| compound | symmetry | system | experiment | method | remark | result |
|---|---|---|---|---|---|---|
| ordered ZnS₀.₂Te₀.₈ | Cm | In-on-Zn substitution (next to 4 Te), site fraction 1/25 | - | r²SCAN | - | cell parameter a 7.325 angstrom; unit-cell parameter b 21.30 angstrom; lattice parameter c 4.251 angstrom; mean distance between the dopant and its 4 nearest neighbours 2.847 angstrom; lattice volume change on a per-atom basis 1.623 % |
| Cd₅MgS₂Se₄ | R3 | In-on-Cd substitution (next to 1 S and 3 Se), site fraction 1/10 | - | r²SCAN | - | cell parameter a 7.390 angstrom; lattice parameter c 21.00 angstrom; mean distance between the dopant and its 4 nearest neighbours 2.717 angstrom; lattice volume change on a per-atom basis 1.440 % |
| Mo₂Nb₃W | Cmmm | - | - | r²SCAN | - | cell parameter a 4.543 angstrom; unit-cell parameter b 13.73 angstrom; lattice parameter c 3.215 angstrom; mass per unit volume 10.84 g/cm3; average nearest-neighbor distance ⟨dNN⟩ 2.777 angstrom; shortest interatomic distance 2.771 angstrom |
| In₂N₈Sc₃Y₃ | Pm | Hg-on-In substitution (site 1 of 2), site fraction 1/4 | - | r²SCAN | - | cell parameter a 6.636 angstrom; unit-cell parameter b 3.341 angstrom; lattice parameter c 9.958 angstrom; mean distance between the dopant and its 6 nearest neighbours 2.487 angstrom; lattice volume change on a per-atom basis 0.707 % |
| TaNb3P4 | Cm | Ti substituting for Nb (site 3 of 3), 11.1% Ti | - | r²SCAN | - | cell parameter a 11.90 angstrom; unit-cell parameter b 3.327 angstrom; lattice parameter c 6.670 angstrom; mean distance between the dopant and its 6 nearest neighbours 2.521 angstrom; lattice volume change on a per-atom basis -0.264 % |
| AsLa₂O₂SbZn₂ | P4mm | Ga-on-Zn substitution, Ga doping level: 6.25% | - | r²SCAN | - | cell parameter a 4.175 angstrom; lattice parameter c 9.318 angstrom; mean distance between the dopant and its 8 nearest neighbours 2.833 angstrom; lattice volume change on a per-atom basis 0.297 % |
| AlMg₂NaS₃Se | Cm | - | - | GGA-PBEsol | - | cell parameter a 8.580 angstrom; unit-cell parameter b 8.664 angstrom; lattice parameter c 6.542 angstrom; mass per unit volume 2.437 g/cm3; average nearest-neighbor distance ⟨dNN⟩ 2.379 angstrom; conventional unit-cell parameter β 129.9 ° |
| W2TiMoTe8 | P1 | Bi substituting for Mo, 1 in 4 | - | r2SCAN+rVV10 | - | cell parameter a 3.619 angstrom; unit-cell parameter b 6.269 angstrom; lattice parameter c 14.58 angstrom; mean distance between the dopant and its 6 nearest neighbours 3.028 angstrom; lattice volume change on a per-atom basis 2.374 % |
| SmBi2O4Br | P4/mmm | - | a = 3.908, c = 9.194 Å (diffraction) | GGA-PBEsol | - | cell parameter a 3.891 angstrom; lattice parameter c 9.161 angstrom |
| Ca₆IrSr₂ | Fm3̄m | - | - | r²SCAN | - | cell parameter a 11.44 angstrom; mass per unit volume 2.696 g/cm3; average nearest-neighbor distance ⟨dNN⟩ 3.051 angstrom; shortest interatomic distance 2.767 angstrom |
| Ba2Cu4SnGe3 | C222 | - | - | r²SCAN | - | cell parameter a 6.250 angstrom; unit-cell parameter b 6.266 angstrom; lattice parameter c 10.60 angstrom |
| Cl₅CoTl₃ | I4/mcm | Cd-on-Tl substitution (8-fold site), site fraction 1/12 | - | r²SCAN | - | cell parameter a 8.350 angstrom; lattice parameter c 14.56 angstrom; mean distance between the dopant and its 8 nearest neighbours 3.257 angstrom; lattice volume change on a per-atom basis -0.278 % |
| Bi₂CaMn₂ | P3̄m1 | Ga-on-Mn substitution, site fraction 1/12 | - | r²SCAN | - | cell parameter a 4.640 angstrom; lattice parameter c 7.597 angstrom; mean distance between the dopant and its 7 nearest neighbours 3.074 angstrom; lattice volume change on a per-atom basis 0.488 % |
| Mo3Ge2Si4 | I4/mmm | - | - | r²SCAN | - | cell parameter a 3.241 angstrom; lattice parameter c 23.84 angstrom |
| HgLaPd | P31m | - | - | r²SCAN | - | cell parameter a 7.822 angstrom; lattice parameter c 4.041 angstrom |
| Sr2Cu3ZnSn4 | P-4m2 | - | - | r²SCAN | - | cell parameter a 4.498 angstrom; lattice parameter c 11.12 angstrom |
| 2H-NbS₂ | - | Ge-on-S substitution, site fraction 1/16 | - | rVV10 | - | cell parameter a 3.365 angstrom; lattice parameter c 12.33 angstrom; mean distance between the dopant and its 3 nearest neighbours 2.620 angstrom; lattice volume change on a per-atom basis 0.755 % |
| Ni₃Rh₃Zr₂ | Pmmm | - | - | GGA-PBEsol | - | cell parameter a 3.833 angstrom; unit-cell parameter b 3.841 angstrom; lattice parameter c 7.516 angstrom; mass per unit volume 10.01 g/cm3; average nearest-neighbor distance ⟨dNN⟩ 2.674 angstrom; mean interatomic distance between rhodium and its 12 nearest neighbouring atoms 2.699 angstrom |
| ordered In₀.₆Ga₀.₄N | Cm | - | - | GGA-PBEsol | - | cell parameter a 5.864 angstrom; unit-cell parameter b 3.385 angstrom; lattice parameter c 14.07 angstrom |
| ErGeSn | Cmcm | - | - | GGA-PBEsol | - | cell parameter a 4.312 angstrom; unit-cell parameter b 15.71 angstrom; lattice parameter c 4.020 angstrom; mass per unit volume 8.745 g/cm3; average nearest-neighbor distance ⟨dNN⟩ 2.871 angstrom; shortest interatomic distance 2.647 angstrom |
| Ag₂GeHgS₃Te | Cm | Cl-on-Te substitution, site fraction 1/4 | - | r²SCAN | - | cell parameter a 8.523 angstrom; unit-cell parameter b 8.122 angstrom; lattice parameter c 7.134 angstrom; mean distance between the dopant and its 4 nearest neighbours 3.071 angstrom; lattice volume change on a per-atom basis 1.206 % |
| LaSbTeY | R3m | - | - | r²SCAN | - | cell parameter a 4.490 angstrom; lattice parameter c 22.11 angstrom |
| FeN₂ | Pnnm | Ni-on-Fe substitution, site fraction 1/8 | - | r²SCAN | - | cell parameter a 3.815 angstrom; unit-cell parameter b 4.601 angstrom; lattice parameter c 2.587 angstrom; mean distance between the dopant and its 6 nearest neighbours 1.992 angstrom; lattice volume change on a per-atom basis 0.661 % |
| Cu₂La₅Ni₅ | C2/m | - | - | r²SCAN | - | cell parameter a 14.57 angstrom; unit-cell parameter b 3.888 angstrom; lattice parameter c 11.24 angstrom |
| VPt2S3Se3 | Cm | - | - | r2SCAN+D3(BJ) | - | cell parameter a 12.92 angstrom; unit-cell parameter b 3.567 angstrom; lattice parameter c 7.959 angstrom; mass per unit volume 7.224 g/cm3; average nearest-neighbor distance ⟨dNN⟩ 2.387 angstrom; conventional unit-cell parameter β 103.9 ° |
| CaO₆V₂ | C2/m | Sn-on-vanadium substitution, site fraction 1/6 | - | r²SCAN | doubtful | cell parameter a 10.15 angstrom; lattice volume change on a per-atom basis 2.858 % |
| O₅SiTiZn | Cc | In-on-Zn substitution, site fraction 1/4 | - | HSE | - | cell parameter a 7.044 angstrom; unit-cell parameter b 8.208 angstrom; lattice parameter c 7.196 angstrom; mean distance between the dopant and its 4 nearest neighbours 2.152 angstrom; lattice volume change on a per-atom basis -0.031 % |
| CsPbBr3 | R-3c | Bi substituting for Pb, 1 in 6 | - | r²SCAN | - | cell parameter a 8.408 angstrom; lattice parameter c 20.10 angstrom; mean distance between the dopant and its 6 nearest neighbours 2.931 angstrom; lattice volume change on a per-atom basis 0.112 % |
| Au₇Ga₄Y₃ | P1̄ | Si-on-Ga substitution (5-fold site), site fraction 1/8 | - | r²SCAN | - | cell parameter a 4.339 angstrom; unit-cell parameter b 8.338 angstrom; lattice parameter c 8.486 angstrom; mean distance between the dopant and its 5 nearest neighbours 2.517 angstrom; lattice volume change on a per-atom basis -0.537 % |
| tetragonal In₂S₃ | - | Sb-on-S substitution (site 1 of 3), site fraction 1/24 | - | r²SCAN | - | cell parameter a 7.708 angstrom; lattice parameter c 33.03 angstrom; mean distance between the dopant and its 4 nearest neighbours 2.833 angstrom; lattice volume change on a per-atom basis 1.986 % |
| Ni₃Rh₂ | R3̄m | - | - | GGA-PBEsol | - | cell parameter a 2.587 angstrom; lattice parameter c 30.84 angstrom; mass per unit volume 10.64 g/cm3; average nearest-neighbor distance ⟨dNN⟩ 2.518 angstrom; shortest interatomic distance 2.449 angstrom |
| InAsS3 | Pnma | Bi substituting for As, 1 in 8 | - | r2SCAN+D3(BJ) | - | cell parameter a 9.447 angstrom; unit-cell parameter b 3.715 angstrom; lattice parameter c 13.24 angstrom; mean distance between the dopant and its 3 nearest neighbours 2.682 angstrom; lattice volume change on a per-atom basis 0.769 % |